Ba2AuIn3 in Cm, at 2 GPa; PBEsol (remark: without LO-TO splitting); top optical phonon: 147 cm-1
CuGaIr2 in Fm-3m, no. 225, lattice fixed to that of Ir2CuAl; r2SCAN (remark: without LO-TO splitting); top optical phonon: 233 cm-1
MnNi5 in Cmmm, no. 65; PBEsol (remark: without LO-TO splitting); top optical phonon: 292 cm-1
Fr3Cs3H2Br4 in C2/m; PET-MAD-S 1.6 (machine-learned potential) (remark: without LO-TO splitting); top optical phonon: 475 cm-1
AlLu in Pm-3m, no. 221, uniaxially strained by -1.6% along [001]; PBEsol (remark: without LO-TO splitting); top optical phonon: 241 cm-1
AgAuInPd in Pmmm, no. 47; r2SCAN (remark: without LO-TO splitting); top optical phonon: 161 cm-1
AlCu in P6/mmm, no. 191; r2SCAN (remark: doubtful: the k-mesh, or the interpolation on it, may be too coarse; without LO-TO splitting); top optical phonon: 361 cm-1
TiGe in Imm2, on the lattice of SnGe; r2SCAN (remark: without LO-TO splitting); top optical phonon: 327 cm-1
AsCoPd in F-43m, no. 216; r2SCAN (remark: doubtful: a missing or small moment may come from starting with too little spin, or none; without LO-TO splitting); top optical phonon: 235 cm-1
Mn5Si in Cmmm, no. 65, pressurized to 4 GPa; PET-OMat-S (machine-learned potential) (remark: without LO-TO splitting); top optical phonon: 383 cm-1
ordered Cd0.125Hg0.375Zn0.5S in P3m1, no. 156; PET-OMat-S+D3(BJ) (machine-learned potential) (remark: without LO-TO splitting); top optical phonon: 334 cm-1
InN in F-43m, no. 216; r2SCAN (remark: without LO-TO splitting); top optical phonon: 458 cm-1; vs experiment: InN (F-43m): highest zone-centre phonon = 457 cm⁻¹ (film, Raman scattering)
SrClI in P3m1; rVV10 (remark: without LO-TO splitting); top optical phonon: 174 cm-1
hexagonal HgO, (11-20) in-plane biaxial strain of +1.5%; BLYP+D3 (remark: without LO-TO splitting); top optical phonon: 503 cm-1
As2Co2K in I4/mmm, no. 139; r2SCAN (remark: without LO-TO splitting); top optical phonon: 321 cm-1
Ga4NAs2Sb in I-42m, at 1.5 GPa; HSE06 (remark: without LO-TO splitting); top optical phonon: 551 cm-1